{"formula": "HfSnS4", "sg": "Pc, No. 7", "xc": "PBEsol", "transverse acoustic velocity vT in polycrystalline form [km/s]": 2.607, "ΘD (elastic) [K]": 319.9}
{"formula": "ordered Si0.5Ge0.5O2", "sg": "C222_1, No. 20", "case": "(110) surface plane, 15.0 Å slab", "xc": "PBEsol", "remark": "doubtful", "mean nearest-neighbour (NN) spacing [angstrom]": 1.658}
{"formula": "3R-MoSe2", "sg": "R3m, No. 160", "case": "free-standing 2D crystal, 1 monolayer", "xc": "r2SCAN+rVV10", "computed band gap [eV]": 1.66, "measured": "MoSe2 (3-layer polytype, R3m): optical gap 1.51 eV (nanostructure, 2 layers, photoluminescence)"}
{"formula": "ordered In0.5Ga0.5S0.5Se0.5", "sg": "R3m, No. 160", "xc": "PBE+D3", "Voigt–Reuss–Hill shear modulus [GPa]": 17.32, "Hill-averaged Young's modulus [GPa]": 43.34, "C11 [GPa]": 78.30, "C12 [GPa]": 22.71, "C13 [GPa]": 12.53}
{"formula": "Nb2C", "sg": "P-3m1, No. 164", "case": "neutral V_C, supercell of 27 atoms, under carbon-rich conditions", "xc": "PBE", "formation enthalpy [eV]": 2.74}
{"formula": "K2CdSiSe4", "sg": "I-4, No. 82", "case": "(100) surface plane, 7.5 Å slab", "xc": "r²SCAN", "remark": "doubtful: it includes the strain energy of another functional's geometry", "E_surf [J m-2]": 0.24}
{"formula": "ordered W0.5Mo0.5S0.25Te1.75", "sg": "Pm, No. 6", "case": "free-standing 2D crystal, 1 monolayer", "xc": "PBE+D3(BJ)", "heat of formation [eV atom⁻¹]": -0.19}
{"formula": "TaP", "sg": "P-6m2, No. 187", "case": "(0001) biaxial strain, ε∥ = -1.2%", "xc": "PBE", "N(E) within ~0.4 eV of EF [states/eV per atom]": 0.168}
{"formula": "SnPtS2TeSe", "sg": "Pm, No. 6", "xc": "LDA", "remark": "doubtful: it includes the strain energy of another functional's geometry", "mixing energy relative to SnPtS2Se2 and SnPtS2Te2 in the P3m1 structure [meV per atom]": 8.324}
{"formula": "ordered Hf0.75Ti0.25N", "sg": "Pm-3m, No. 221", "case": "neutral V_Ti, supercell of 32 atoms", "xc": "PBEsol", "N(E) within ~0.4 eV of EF [states/eV per atom]": 0.352}
{"formula": "Hf2ZrC3", "sg": "P-3m1, No. 164", "case": "(10-10) surface plane, 11.3 Å slab", "xc": "PBEsol", "mean nearest-neighbour (NN) spacing [angstrom]": 2.212, "extent of the slab's atomic coordinates along the surface normal [angstrom]": 10.02, "minimum nearest-neighbour distance [angstrom]": 2.126}
{"formula": "beta-Si3N4", "case": "(0001) surface plane, 5.9 Å slab", "xc": "PBE+D3", "remark": "doubtful: it includes the strain energy of another functional's geometry", "E_surf [J m-2]": 2.95, "measured": "Si3N4 (phase not stated): mean surface energy 1.8 J/m² (clean powder surface)"}